Computed values

| formula | space group | theory | V/N [Å³ per atom] | measured |
|---|---|---|---|---|
| K4Bi2O5 | P-1 | r2SCAN | 20.6 | - |
| CaAu3Sn2 | Pnma | r2SCAN | 24.1 | - |
| Zr3Ru3Ge2B | P-62m | r2SCAN | 15.4 | - |
| Sr2Ga2O5 | Pbca | r2SCAN | 14.1 | - |
| Y4GeS3 | R-3m | r2SCAN+rVV10 | 22.1 | - |
| Y2CuAl8 | P4/mmm | r2SCAN | 18.2 | - |
| PbBiNi2O6 | R3 | r2SCAN | 11.8 | - |
| monoclinic tricobalt tetraselenide | - | r2SCAN | 16.9 | volume = 16.29 Å³/atom (diffraction) |
| Mg4Co4Ge4H | P-42m | r2SCAN | 14.2 | - |
| alpha-rubidium azide | I4/mcm | r2SCAN | 18.6 | - |
| CCPS | C2/c | r2SCAN+rVV10 | 19.1 | CuCrP2S6 (Pc): volume = 19.53 Å³/atom (diffraction) |
| K3GdI6 | P21/c | r2SCAN+rVV10 | 42.7 | - |